When MnB4 (P21/c) is calculated with LAK, the bulk modulus is 269 GPa. When it is measured, the bulk modulus is 254 GPa (monoclinic, Peierls-distorted, synchrotron powder X-ray diffraction in diamond anvil cell). We ran QSGW with the vertex on cesium mercury iodide (Cs2Hg3I8) (Cm, #8) (geometry from r2SCAN plus rVV10 nonlocal correlation) and found that its calculated least direct gap is 3.55 eV. We ran r²SCAN0 on hcp Hf (P63/mmc) and found that its volume is 22.7 Å³ per atom. Experiment gives it a volume of 22.38 Å³/atom (diffraction). We ran r²SCAN on wolframite InTaO4 (P2/c) and found that its cohesive energy is 6.25 eV per atom. We ran PBEsol-1/2 on Pb3(B3O7)(NO3) (Pnma, #62) (geometry: r2SCAN) and found that its calculated band gap is 4.15 eV. We ran RPBE on B2 ScIr (Pm-3m) and found that its volume is 17.2 Å³ per atom. As measured, ScIr (Pm-3m) has a volume of 16.48 Å³/atom (diffraction). When NaOsO3 (Pnma) is calculated with MS2, the isotropic shear modulus is 96.3 GPa, the isotropic Young's modulus is 242 GPa, the isotropic Poisson's ratio is 0.257, the elastic constant C11 is 292 GPa, the elastic constant C12 is 74.9 GPa and the elastic constant C13 is 150 GPa. We ran r²SCANh on CuAu-I-type MnPt and found that its lattice constant a is 2.858 Å and its lattice constant c is 3.642 Å. In experiments on MnPt (P4/mmm), a = 2.83, c = 3.665 Å (L1_0, primitive tetragonal cell).